Boltzmann equation in r²SCAN gives calcite lutetium orthoborate a proportion of κL due to wave-like phonon tunnelling at room temperature (Boltzmann equation, r2SCAN) of 2.55 %, a lattice thermal conductivity anisotropy ratio κ_max/κ_min at room temperature (BTE, r2SCAN) of 1.10, a r2SCAN BTE phonon thermal conductivity κph in the direction of poorest heat conduction at room temperature of 8.58 W/mK, a mean ratio of phonon line width to phonon frequency at room temperature (DFT-BTE, r2SCAN) of 1.65 % and a lattice thermal conductivity (κxx + κyy + κzz)/3 at room temperature in r2SCAN of 8.9 W/mK.
Boltzmann equation in r²SCAN gives tetragonal Cu2MgSnTe4 (I-42m) a proportion of κL due to wave-like phonon tunnelling at room temperature (Boltzmann equation, r2SCAN) of 1.20 %, a lattice thermal conductivity anisotropy ratio κ_max/κ_min at room temperature (BTE, r2SCAN) of 1.21, a r2SCAN BTE phonon thermal conductivity κph in the direction of poorest heat conduction at room temperature of 5.32 W/mK, a mean ratio of phonon line width to phonon frequency at room temperature (DFT-BTE, r2SCAN) of 1.58 % and a directionally averaged lattice thermal conductivity κL at room temperature from the r2SCAN phonon BTE of 6.06 W/mK.
Boltzmann equation in r²SCAN gives tetragonal CuZn2GaTe4 (I-42m) a proportion of κL due to wave-like phonon tunnelling at room temperature (Boltzmann equation, r2SCAN) of 1.07 %, a lattice thermal conductivity anisotropy ratio κ_max/κ_min at room temperature (BTE, r2SCAN) of 1.01, a r2SCAN BTE phonon thermal conductivity κph in the direction of poorest heat conduction at room temperature of 12.13 W/mK, a mean ratio of phonon line width to phonon frequency at room temperature (DFT-BTE, r2SCAN) of 1.00 % and a lattice thermal conductivity (κxx + κyy + κzz)/3 at room temperature in r2SCAN of 12.22 W/mK.
Boltzmann equation in r²SCAN+rVV10 gives tetragonal Ga2GeTe (I-42d) a proportion of κL due to wave-like phonon tunnelling at room temperature (Boltzmann equation, r2SCAN) of 1.45 %, a lattice thermal conductivity anisotropy ratio κ_max/κ_min at room temperature (BTE, r2SCAN) of 1.16, a r2SCAN BTE phonon thermal conductivity κph in the direction of poorest heat conduction at room temperature of 9.56 W/mK, a mean ratio of phonon line width to phonon frequency at room temperature (DFT-BTE, r2SCAN) of 0.90 % and a directionally averaged lattice thermal conductivity κL at room temperature from the r2SCAN phonon BTE of 10.55 W/mK.
In experiments on CaMoO4 (I41/a), the thermal conductivity is 0.04 W/(cm K) (scheelite, single crystal). Boltzmann equation in r²SCAN gives scheelite-type calcium molybdenum oxide (I41/a) a proportion of κL due to wave-like phonon tunnelling at room temperature (Boltzmann equation, r2SCAN) of 10.90 %, a lattice thermal conductivity anisotropy ratio κ_max/κ_min at room temperature (BTE, r2SCAN) of 1.09, a r2SCAN BTE phonon thermal conductivity κph in the direction of poorest heat conduction at room temperature of 3.29 W/mK, a mean relative phonon linewidth at room temperature (r2SCAN) of 2.4 % and a lattice thermal conductivity (κxx + κyy + κzz)/3 at room temperature in r2SCAN of 3.49 W/mK.
Boltzmann equation in r²SCAN gives Ce5Nb2O12 (C2/m) a proportion of κL due to wave-like phonon tunnelling at room temperature (Boltzmann equation, r2SCAN) of 6.64 % and a mean ratio of phonon line width to phonon frequency at room temperature (DFT-BTE, r2SCAN) of 1.96 %.
Boltzmann equation in r²SCAN+rVV10 predicts that orthorhombic silicon monotelluride (SiTe) (Cmc21) (remark: relaxed again to a volume 8% larger than its try's) has a proportion of κL due to wave-like phonon tunnelling at room temperature (Boltzmann equation, r2SCAN) of 0.25 %, a lattice thermal conductivity anisotropy ratio κ_max/κ_min at room temperature (BTE, r2SCAN) of 8.82, a minimum over directions of the lattice thermal conductivity (LTC) at room temperature using r²SCAN with a dispersion correction of 1.57 W/mK, a mean relative phonon linewidth at room temperature (dispersion-corrected r2SCAN) of 0.8 % and a directionally averaged lattice thermal conductivity κL at room temperature from the r2SCAN phonon BTE of 9.55 W/mK.
Boltzmann equation in r²SCAN predicts that rhombohedral Sc3InS6 (R3) has a proportion of κL due to wave-like phonon tunnelling at room temperature (Boltzmann equation, r2SCAN) of 10.00 %, a lattice thermal conductivity anisotropy ratio κ_max/κ_min at room temperature (BTE, r2SCAN) of 1.14, a r2SCAN BTE phonon thermal conductivity κph in the direction of poorest heat conduction at room temperature of 2.75 W/mK, a mean ratio of phonon line width to phonon frequency at room temperature (DFT-BTE, r2SCAN) of 2.30 % and a lattice thermal conductivity (κxx + κyy + κzz)/3 at room temperature in r2SCAN of 2.88 W/mK.
Boltzmann equation in r²SCAN gives CdZn3S4 (P-43m) a proportion of κL due to wave-like phonon tunnelling at room temperature (Boltzmann equation, r2SCAN) of 1.22 %, a lattice thermal conductivity anisotropy ratio κ_max/κ_min at room temperature (BTE, r2SCAN) of 1.00, a r2SCAN phonon thermal conductivity κph in the direction of poorest heat conduction at room temperature of 15.0 W/mK, a mean ratio of phonon line width to phonon frequency at room temperature (DFT-BTE, r2SCAN) of 1.48 % and a directionally averaged lattice thermal conductivity κL at room temperature from the r2SCAN phonon BTE of 14.97 W/mK.
Boltzmann equation in r²SCAN+rVV10 gives rhombohedral ZnAlAsSe (R3m) a proportion of κL due to wave-like phonon tunnelling at room temperature (Boltzmann equation, r2SCAN) of 0.32 %, a lattice thermal conductivity anisotropy ratio κ_max/κ_min at room temperature (BTE, r2SCAN) of 1.23, a r2SCAN BTE phonon thermal conductivity κph in the direction of poorest heat conduction at room temperature of 16.62 W/mK, a mean ratio of phonon line width to phonon frequency at room temperature (DFT-BTE, r2SCAN) of 0.63 % and a r²SCAN+rVV10 κl,avg at room temperature of 19.22 W/mK.
Boltzmann equation in r²SCAN predicts that monoclinic CaMgF4 (C2/c) has a proportion of κL due to wave-like phonon tunnelling at room temperature (Boltzmann equation, r2SCAN) of 15.73 %, a lattice thermal conductivity anisotropy ratio κ_max/κ_min at room temperature (BTE, r2SCAN) of 1.40, a r2SCAN BTE phonon thermal conductivity κph in the direction of poorest heat conduction at room temperature of 3.52 W/mK, a mean ratio of phonon line width to phonon frequency at room temperature (DFT-BTE, r2SCAN) of 3.13 % and a lattice thermal conductivity (κxx + κyy + κzz)/3 at room temperature in r2SCAN of 4.28 W/mK.
Boltzmann equation in r²SCAN predicts that monoclinic lithium indium double tungstate (LiInW2O8) (C2/c) has a proportion of κL due to wave-like phonon tunnelling at room temperature (Boltzmann equation, r2SCAN) of 10.60 %, a lattice thermal conductivity anisotropy ratio κ_max/κ_min at room temperature (BTE, r2SCAN) of 2.10, a r2SCAN BTE phonon thermal conductivity κph in the direction of poorest heat conduction at room temperature of 2.57 W/mK, a mean ratio of phonon line width to phonon frequency at room temperature (DFT-BTE, r2SCAN) of 2.40 % and a lattice thermal conductivity (κxx + κyy + κzz)/3 at room temperature in r2SCAN of 3.77 W/mK.
Boltzmann equation in r²SCAN gives orthorhombic Mg2InPN4 (Pmn21) a proportion of κL due to wave-like phonon tunnelling at room temperature (Boltzmann equation, r2SCAN) of 0.57 %, a lattice thermal conductivity anisotropy ratio κ_max/κ_min at room temperature (BTE, r2SCAN) of 1.34, a r2SCAN BTE phonon thermal conductivity κph in the direction of poorest heat conduction at room temperature of 25.14 W/mK, a mean relative phonon linewidth at room temperature (r2SCAN) of 0.6 % and a lattice thermal conductivity (κxx + κyy + κzz)/3 at room temperature in r2SCAN of 30.7 W/mK.
In experiments on AgInSnSe4 (alloy, I-42d), the thermal conductivity is 0.47 W/(m K) (295 K). Boltzmann equation in r²SCAN+rVV10 gives AgInSnSe4 (I-4) a proportion of κL due to wave-like phonon tunnelling at room temperature (Boltzmann equation, r2SCAN) of 2.70 %, a lattice thermal conductivity anisotropy ratio κ_max/κ_min at room temperature (BTE, r2SCAN) of 1.01, a r2SCAN BTE phonon thermal conductivity κph in the direction of poorest heat conduction at room temperature of 2.01 W/mK, a mean ratio of phonon line width to phonon frequency at room temperature (DFT-BTE, r2SCAN) of 1.83 % and a directionally averaged lattice thermal conductivity κL at room temperature from the r2SCAN phonon BTE of 2.02 W/mK.
Boltzmann equation in r²SCAN gives monoclinic Ba3Si2As4 (C2/c) a proportion of κL due to wave-like phonon tunnelling at room temperature (Boltzmann equation, r2SCAN) of 12.51 %, a lattice thermal conductivity anisotropy ratio κ_max/κ_min at room temperature (BTE, r2SCAN) of 1.46, a r2SCAN BTE phonon thermal conductivity κph in the direction of poorest heat conduction at room temperature of 0.97 W/mK, a mean ratio of phonon line width to phonon frequency at room temperature (DFT-BTE, r2SCAN) of 2.09 % and a lattice thermal conductivity (κxx + κyy + κzz)/3 at room temperature in r2SCAN of 1.1 W/mK.
Boltzmann equation in r²SCAN predicts that rhombohedral Ra3Ir2O9 (R-3c) has a proportion of κL due to wave-like phonon tunnelling at room temperature (Boltzmann equation, r2SCAN) of 10.03 % and a mean ratio of phonon line width to phonon frequency at room temperature (DFT-BTE, r2SCAN) of 1.69 %.